Calculated properties

When AgCs$_{3}$Rb$_{2}$Sb$_{2}$ (R-3m) is calculated with PBEsol, the ε$_{s}$ is 15.
When As$_{2}$Ga$_{3}$N (Imm2) is calculated with PET-MAD-S 1.6 (machine-learned potential), the atomic volume is 18 Å3/atom.
We ran r2SCAN on GeNiPd (P4/nmm) (-1% uniaxial deformation along [001]) and found that its c-axis resistivity–mean free path product is 30.14 10⁻¹⁶ Ω m², its energy relative to the unstrained structure is 0.887 meV atom⁻¹ and its σ (uniaxial, tension positive) is -2.151 GPa.
When C$_{3}$W$_{4}$ (Cmmm) (lattice parameters set to V$_{4}$C$_{3}$ values) is calculated with PBEsol, the DOS within ~0.2 eV of E$_{F}$ is 0.339 states/eV per atom.
When Ge$_{7}$SiSn$_{4}$ (P3m1) is calculated with PBEsol, the frequency of the lowest Γ-point optical mode (negative values denote imaginary frequencies) is 26.46 cm⁻¹.
We ran r2SCAN on Br$_{6}$HgPdTl$_{2}$ (C2/m) and found that its atomic volume is 33 Å3/atom.
When In$_{2}$O$_{6}$SnZn (R-3) is calculated with vdW-DF (remark: doubtful: it includes the strain energy of another functional's geometry), the ΔE$_{f}$ is -1.5 eV/atom.
When AlBN2 (R3m) (at 10 GPa) is calculated with SCAN, the calculated direct band gap is 4.406 eV.
When BiBrSr$_{4}$Te$_{2}$ (I4/mmm) is calculated with GAM, the atomic volume is 40 Å3/atom.
When monoclinic Cu2SiS3 (Cc) is calculated with r2SCAN, the atomic volume is 17 Å3/atom.
We ran MACE-MPA-0 (machine-learned potential) on GeSe2 (Pbcn) (remark: doubtful: it relaxed to a cell whose proportions differ from the given one's by over 8%) and found that its highest phonon frequency at q = 0 for the cell used in the calculation is 202.7 cm⁻¹.
We ran rVV10 on 1T-PtSe2 (P-3m1) (+1% uniaxial strain along [11-20]) and found that its atomic volume is 22 Å3/atom. As measured, unstrained PtSe2 (P-3m1) has a volume of 20.18 Å³/atom (diffraction).
When C$_{2}$F$_{4}$Lu$_{3}$Sc (Cm) is calculated with PBEsol (remark: doubtful), the ε$_{s}$ is 25.
We ran HISS on C$_{5}$Nb$_{2}$Si$_{2}$Ti (R3m) (lattice parameters set to HfNb$_{2}$Si$_{2}$C$_{5}$ values) and found that its DOS within ~0.2 eV of E$_{F}$ is 0.264 states/eV per atom.
When β-Sn (I41/amd) (+1.6% biaxial strain in the (100) plane) is calculated with r2SCAN, the lattice parameter c is 3.256 Å, the mass density is 7.060 g/cm³, the average nearest-neighbor distance ⟨d$_{NN}$⟩ is 3.044 Å, the min. Sn–1NN distance is 3.044 Å, the maximum first-shell bond length around tin is 3.256 Å and the ε$_{⊥}$ (normal to the (100) plane) is -1.901 %. Experimentally, unstrained Sn (beta-Sn, tetragonal, I41/amd) has a = 5.83, c = 3.182 Å (powder, XRD). Experimentally, unstrained Sn (β (white), I41/amd) has a density of 7.31 g/cm³ (293 K).
We ran optB88-vdW on V2TaNbN4 (P3m1) and found that its DOS within ~0.2 eV of E$_{F}$ is 0.587 states/eV per atom.